- SrCd2F6 (strontium cadmium fluoride) (space group No. 162): evGW0@r²SCAN theoretical E_gap 7.90 eV
- stannite CZGeS: HSE06 theoretical E_gap 1.70 eV [experimental value: band gap = 2.25 eV (stannite, 300 K, direct)]
- copper (Cu): HSE06 theoretical E_gap 0.00 eV [experimental value: band gap = 0 eV (a metal, no gap)]
- Li2PtO3 (space group C2/m), +1.5% uniaxial strain along [100]: HLE16 theoretical E_gap 2.01 eV [experimental value: unstrained Li2PtO3 (C2/m): band gap = 2.3 eV (UV-visible reflectance)]